{"formula": "GaS", "sg": "R-3m", "case": "two-dimensional structure, 3 layers", "xc": "PBE+D4", "electron affinity [eV]": 3.99}
{"formula": "LiSbSe2(010)", "sg": "P21/m", "case": "8.6 Å film", "xc": "PBE", "computed minimum direct energy gap [eV]": 0.547}
{"formula": "W(110)", "case": "11.2 Å film", "xc": "PBEsol", "surface formation energy [J m-2]": 3.62, "observed": "W (Im-3m): mean surface energy = 2.8 J/m² (crystal-vapor)"}
{"formula": "L10 CoPt", "sg": "P4/mmm", "xc": "PBEsol", "cell parameter a [Å]": 2.657, "cell length c [Å]": 3.678, "ρ [g/cm³]": 16.24, "mean nearest-neighbor separation [Å]": 2.629, "shortest interatomic distance [Å]": 2.629, "observed": "a = 2.691, c = 3.684 Å (diffraction); CoPt (phase not stated): density = 15.74 g/cm³ (annealed, partially ordered)"}